orthorhombic silver nickel oxide AgNiO2 (Cmcm); DFT (LDA); density of electronic states g(E) within roughly 0.4 eV on either side of the Fermi level: 0.525 states/eV per atom; max. atomic spin moment ms: 0.586 Bohr magnetons [measured: AgNiO2 (2H hexagonal, charge-ordered sqrt3 x sqrt3 cell, P6322): ordered moment 1.522 μB (for Ni, 4 K, neutron powder diffraction)]